* Mg2ZnS3 (P3m1): PBE Hill-averaged shear modulus G<sub>H</sub> 22.79 GPa, E<sub>Hill</sub> 60.64 GPa, C<sub>11</sub> 97.14 GPa, C<sub>12</sub> 43.46 GPa, C<sub>13</sub> 37.22 GPa
* RhCo4 (R-3m): PET-OMat-S (machine-learned potential) bulk modulus K 176 GPa
* Ni2ReO6 (P42/mnm): PBE+U a-axis lattice constant 4.651 angstrom, lattice constant c 8.953 angstrom
* Au3CuSn2 (Immm): PET-OMAD-S (machine-learned potential) bulk modulus K 102 GPa
* AlTaO<sub>4</sub> (I4<sub>1</sub>md, #109): MACE-MPA-0 (machine-learned potential) relative energy vs. the C2/m polymorph 35.64 meV atom⁻¹
* KTaO<sub>3</sub> (R3m, #160): MACE-MPA-0 (machine-learned potential) E<sub>f</sub> -2.82 eV per atom [lab value: KTaO3 (perovskite, Pm-3m): formation enthalpy = -1408 kJ/mol (powder, calorimetry)]
* Al<sub>3</sub>B<sub>2</sub>As<sub>5</sub> (R3m, #160): PET-OMat-S (machine-learned potential) average volume per atom 19.7 Å³ per atom
* orthorhombic Zn2CdWO6 (Imm2): PBEsol (remark: without LO-TO splitting) highest optical phonon frequency at Γ 842 cm-1